DFT results

ferroelectric LiTaO3 (R3c) by HSE06@PBE -> calculated band gap 5.7 eV [measured: band gap 4.7 eV]
ZrGeSi2O8 (I-4), biaxial ε_∥ = +1.5%, (001) plane by PBEsol (remark: doubtful) -> hole mass (harmonic mean over directions) 1.234 m_e
Mg3Al2N4 (C2/c), biaxial ε_∥ = -2.25%, (010) plane by PET-MAD-S 1.6 (machine-learned potential) -> energy relative to the unstrained cell 5.535 meV/atom, mean in-plane stress, positive in tension -3.580 GPa
SiGe (R-3m) by PET-OMAD-S (machine-learned potential) -> bulk modulus 76 GPa
Ga5AlN6 (Cm), biaxial ε_∥ = +1.6%, (001) plane by GFN1-xTB (tight binding) -> energy relative to the unstrained cell 3.462 meV/atom, mean in-plane stress, positive in tension 2.643 GPa
tetragonal copper iodide, ε_[110] = -2%, uniaxial by PET-OMAD-S+D3(BJ) (machine-learned potential) -> volume 23 Å³ per atom [measured: unstrained CuI (F-43m): volume 29.08 Å³/atom (diffraction)]
orthorhombic yttrium chromite, [100], [001] shear strain component = +1.2% by PBEsol (remark: not the ground state) -> net moment 0.6 μB per atom
Ge3Si3N8 (C2), +1.5% biaxial strain in the (010) plane by HSE06@PBE -> calculated band gap 3.9 eV
CsAlO2 (Fd-3m), -1% biaxial strain in the (001) plane by HSE06@PBE -> calculated band gap 6.3 eV
W3MoSe4Te3S (Pm), +2.25% shear strain between [100] and [010] by HSE06 -> calculated band gap 1.1 eV
K2Sn2Se5 (C2/c), under 3 GPa pressure by r²SCAN -> longest distance from K to its first shell of neighbours 4.101 Å, change in volume -9.844 %
InAlAsSb (P3m1), ε_[11-20] = +1%, uniaxial by PET-OMat-S+D3(BJ) (machine-learned potential) -> energy relative to the unstrained cell 0.478 meV/atom, uniaxial stress, positive in tension 0.560 GPa
cubic rubidium fluorosilicate (Fm-3m) by MACE-MPA-0+D3(BJ) (machine-learned potential) -> volume 17 Å³ per atom
perovskite magnesium metagermanate (Pnma), ε_[001] = +3%, uniaxial by PBEsol -> energy relative to the unstrained cell 6.996 meV/atom, uniaxial stress, positive in tension 8.298 GPa
CeMg (Pm-3m), under uniaxial strain of +2.4% in the [001] direction, other dimensions fixed by PBEsol (remark: doubtful) -> density of states within about 0.2 eV of the Fermi level 4.096 states/eV per atom
GaAlSb2 (P3m1) by PBEsol -> calculated band gap 0.1 eV
MgAl2SnO6 (R32), under 4 GPa pressure by r²SCAN -> lattice constant a 5.062 Å, lattice constant c 12.62 Å, density 5.213 g/cm³, mean distance to the nearest neighbour 1.896 Å, shortest distance from Al to its first shell of neighbours 1.851 Å, longest distance from Al to its first shell of neighbours 1.924 Å
PbGe5 (P2_1) by PET-MAD-S 1.6 (machine-learned potential) (remark: without LO-TO splitting) -> top optical phonon 253 cm⁻¹
NbPt2Se6 (C2/m) by vdW-DF-cx -> volume 22 Å³ per atom
monoclinic Li2ZrO3 (C2/c) by RPBE (remark: doubtful) -> hole mass (harmonic mean over directions) 1.529 m_e
Ni4SiGe3 (Pm), [001], [100] shear strain component = +2.4% by LDA -> mean distance to the nearest neighbour 2.289 Å, shortest distance from Ge to its first shell of neighbours 2.278 Å, longest distance from Ge to its first shell of neighbours 2.801 Å
Ba2HfZrO6 (P4/mmm) by MACE-MPA-0 (machine-learned potential) -> bulk modulus 154 GPa
InSe, sheet, +1.5% biaxial strain in its plane by PBE -> electron affinity 4.8 eV
Pb5STe4 (I4/mmm) by r²SCAN -> calculated band gap 0.7 eV